DFT results

compound & space group & case & method & remark & result & experiment \\
\hline
LiLa₂Ge₃ & No. 69 & - & r2SCAN+rVV10 & - & cell volume per atom 22.9 Å^3/atom & - \\
Hf₁₅ReO₃₂ & No. 8 & - & r2SCAN & - & shear modulus G 103 GPa; elastic modulus 270 GPa & - \\
C₅H₇ON₃S·3H₂O & No. 2 & Ga_{C} & r2SCAN+rVV10, against HSE06's band edges & - & donor CTL below the CB minimum 3.71 eV; acceptor ionization energy 1.86 eV; depth of the deepest CTL from the closest band edge 1.86 eV; defect emission peak energy 1.60 eV; classical capture barrier 0.85 eV & - \\
RuIrO₄ & No. 65 & - & r2SCAN & - & bulk elastic modulus 285 GPa & - \\
CaGd2O4 & Pnma & - & r2SCAN & - & shear modulus G 56 GPa; elastic modulus 141 GPa & - \\
TlCu₂TaS₄ & No. 40 & - & r2SCAN & - & magnetic moment 0.00 Bohr magnetons per atom & - \\
Cd₁₅TcO₈Te₈ & No. 5 & - & r2SCAN & - & cell volume per atom 23.4 Å^3/atom & - \\
chalcopyrite copper aluminium ditelluride & - & - & r2SCANh & - & calculated energy gap 2.29 eV & band gap = 2.18 eV (single crystal, 80 K, absorption edge from transmission and reflection) \\
Hf₃ZrBN₃ & No. 221 & face: (1 0 0) & r2SCAN & - & surface energy of the most stable (100) termination 1.65 J m-2; WF of the (100) termination with the lowest surface energy 2.18 eV & - \\
NaNdO2 & I41/amd & (101) surface & r2SCAN & - & surface energy per unit area 0.77 J m-2 & - \\
CaLaFeSnO₆ & No. 7 & - & r2SCAN+U & - & shear modulus G 81 GPa; elastic modulus 211 GPa & - \\
Ta4SiC2 & P63/mmc & (10-10) surface & r2SCAN & - & surface energy per unit area 2.38 J m-2 & - \\
Sr₆Ru₃O₁₄ & No. 143 & - & r2SCAN & - & calculated Eg^dir 0.14 eV & - \\
Zr₄Zn₃(10-12) surface & No. 191 & - & RPBE & - & DFT (RPBE) adsorption energy for H* -1.02 eV & - \\
Ba2CdTe3 & Pnma & - & r2SCAN & - & magnetic moment 0.00 Bohr magnetons per atom & - \\
Y3In & P63/mmc & temperature: 300 & Boltzmann equation in PET-OMat, on a structure that the potential relaxed and DFT didn't & without scattering by electrons or spins; metallic, and in good metals electrons carry most of the heat; the lattice part leaves out scattering by electrons, so may be too high & κ_lat along the b axis at 300 K from the phonon Boltzmann equation with a machine-learned potential 1.12 W/m·K; κL along c at 300 K (MLIP-BTE) 1.53 W/m·K & - \\